Calculated properties

Compound  Space group  Case  measured  Functional  Remark  Result
As4Hf5  #64  (010)-oriented surface  -  r2SCAN meta-GGA  -  surface energy 1.36 J/m2
Rb4Tl2PbHg8CdS16  F222  -  -  r2SCAN+rVV10  -  density 5.89 g/cm³; energy above competing phases 43 meV/atom
Br6Ga2Pd19Te30  #2  -  -  r2SCAN+rVV10  -  density 7.31 g/cm³; energy above competing phases 39 meV/atom; cohesive energy 3.46 eV/atom; states at Fermi level 0.43 per eV per atom
zircon-type HoO4V  -  -  band gap 3.79 eV (optical absorption)  G0W0 with the Bethe-Salpeter equation (from r2SCAN)  4f levels left out  calculated optical gap by G0W0 and the Bethe-Salpeter equation 4.22 eV; energy of the lowest direct exciton by G0W0 and the Bethe-Salpeter equation 4.22 eV; calculated binding energy of the exciton that the optical gap counts 0.98 eV
Rb2S  #194  -  Rb2S (Fm-3m): volume 37.31 Å³/atom (diffraction)  HSE06+D3  -  volume 36.0 Å³/atom
Mg16SnTe18  #143  -  -  r2SCAN+rVV10  -  magnetic moment 0.00 μB/atom
CsErS2  #166  -  -  r2SCAN meta-GGA  -  bulk modulus 47 GPa
IrP2Ru  #11  (011)-oriented surface  -  RPBE  -  adsorption energy of H by RPBE -0.10 eV
LuHf2Pt3Sn2Bi  Cmc21  (010) surface  -  r2SCAN meta-GGA  -  work function 3.60 eV
MnFeTi2O6  P1  -  -  r2SCAN+U  -  overpotential of oxygen evolution 0.45 V; free energy of the step from OH to O 1.68 eV; free energy of adsorbed OH 1.53 eV
GdO6Rb3Sc2  #122  -  -  HSE06 hybrid DFT  -  volume 20.4 Å³/atom
Hf2ZrAlC2  P63/mmc  -  -  r2SCAN meta-GGA  -  calculated band gap 0.00 eV
W2MoN3  P4mm  -  -  r2SCAN meta-GGA  -  bulk modulus 360 GPa
NiPtSn  P63/mmc  -  -  r2SCAN meta-GGA  -  magnetic moment 0.00 μB/atom
Al2AsP  #33  -  -  HSE06 hybrid DFT  -  calculated band gap 2.52 eV
Ba2Cd3O5  C2/m  gap: HSE06, wavelength: 589, thickness: 500  -  r2SCAN meta-GGA  -  calculated Kane energy of the transition across the least direct gap 1.08 eV
MgO6Ta2  #141  -  -  HSE06 hybrid DFT  -  formation energy -2.94 eV/atom
C3Hf2In3O2Sc7Sr2  #25  -  -  r2SCAN meta-GGA  -  volume 19.4 Å³/atom
BaO2Sc  #129  -  -  r2SCAN meta-GGA  -  bulk modulus 30 GPa
As6Ir7Mg4  #229  -  -  r2SCAN meta-GGA  -  density 11.76 g/cm³; energy above competing phases 6 meV/atom; cohesive energy 4.85 eV/atom; states at Fermi level 0.35 per eV per atom
NaMoNi4Cu2  I-4m2  -  -  r2SCAN meta-GGA  -  density 6.83 g/cm³; energy above competing phases 102 meV/atom; cohesive energy 4.06 eV/atom; states at Fermi level 0.68 per eV per atom
Al7GaLu4O24Sc4  #88  -  -  HSE06 hybrid DFT  -  volume 10.8 Å³/atom
Mo3O14V2  #11  -  -  r2SCAN meta-GGA  -  density 3.95 g/cm³; energy above competing phases 23 meV/atom; cohesive energy 5.67 eV/atom
AsGa2O8V  #154  -  -  r2SCAN+rVV10  -  volume 13.9 Å³/atom